Calculated properties

## YRh$_3$B$_2$ [No. 191]
MS2 results
cell volume per atom: 13 Å^3/atom

## rutile-type ZrO2 [P42/mnm], at 8 GPa
r²SCAN results
cell volume per atom: 12 Å^3/atom
expt.: ZrO2 (P21/c) at ambient pressure: volume 11.88 Å³/atom (diffraction)

## LaZnAl$_2$Si [No. 42]
r2SCAN+SOC results
cell volume per atom: 19 Å^3/atom

## Zr$_6$WPt [No. 139], at 4.5 GPa
AM05 results
cell volume per atom: 19 Å^3/atom